Simulation summary

When Sc3In2N5 (space group C2/m) is calculated with LDA, the volume is 11.5 Å³/atom.
We ran MACE-MPA-0 (machine-learned potential) on monoclinic CoAg2Cu (space group P2/m) ((010) biaxial strain, ε = -0.8%) and found that its volume is 14.8 Å³/atom.
We ran PBEsol on Ba2TiSnO6 (space group P4/mmm) (+2% biaxial strain in the (001) plane) and found that its volume is 13.7 Å³/atom.
We ran PET-OMat-S (machine-learned potential) on BaSrTi2O6 (space group Fm-3m) (+1.5% uniaxial strain along [111]) and found that its volume is 12.8 Å³/atom.
We ran PET-MAD-S 1.6 (machine-learned potential) on B2 MgSc (space group Pm-3m) and found that its volume is 23.4 Å³/atom.
We ran PBEsol on ZrTa3Si2 (space group Pmc21) (-1.5% biaxial strain in the (001) plane) and found that its volume is 16.3 Å³/atom.
When triclinic Ag2PbP2O7 (space group P-1) (uniaxial strain ∥ [100]: -3%) is calculated with SevenNet-l3i5 (machine-learned potential), the volume is 14.7 Å³/atom. Measurements on unstrained Ag2PbP2O7 (P-1) find a volume of 14.17 Å³/atom (diffraction).
We ran r2SCAN+rVV10 on rhombohedral YAlO3 (space group R-3c) (at p = 2.5 GPa) and found that its volume is 9.9 Å³/atom. Experimentally, YAlO3 (P63/mmc) at ambient pressure has a volume of 12.34 Å³/atom (diffraction).
We ran PET-OMat-S (machine-learned potential) on hexagonal Na3Sb (space group P63/mmc) (uniaxial strain ∥ [1-100]: +2%) and found that its volume is 30.3 Å³/atom. Experimentally, unstrained Na3Sb (P63/mmc) has a volume of 29.48 Å³/atom (diffraction).
When tetragonal Sr2ScNbO6 (space group P4/mmm) is calculated with PBE, the volume is 13.6 Å³/atom.
We ran PBEsol on monoclinic SnSi3O8 (space group P2/m) ((001) biaxial strain, ε = +1.6%) and found that its volume is 9.0 Å³/atom.
We ran MACE-MPA-0 (machine-learned potential) on cubic Ni2SiO4 (space group Fd-3m) and found that its volume is 9.6 Å³/atom. As measured, Ni2SiO4 (Fd-3m) has a volume of 9.30 Å³/atom (293 K, diffraction).
We ran PBEsol on tetragonal InGa3Sb4 (space group P-4m2) and found that its volume is 30.1 Å³/atom.
We ran PET-OMAD-S (machine-learned potential) on rhombohedral BaTiO3 (at p = 10 GPa) (remark: doubtful) and found that its volume is 11.9 Å³/atom. As measured, BaTiO3 (R3m) at ambient pressure has a volume of 12.84 Å³/atom (diffraction).
We ran SevenNet-0 (machine-learned potential) on tetragonal AgIn2Sn2 (space group I4mm) ((001) biaxial strain, ε = -1.5%) and found that its volume is 25.6 Å³/atom.
When fluorite-type Al2Cu (space group Fm-3m) ((001) biaxial strain, ε = -1%) is calculated with r2SCAN, the volume is 15.5 Å³/atom. Experiment gives unstrained Al2Cu (I4/mcm) a volume of 14.96 Å³/atom (diffraction).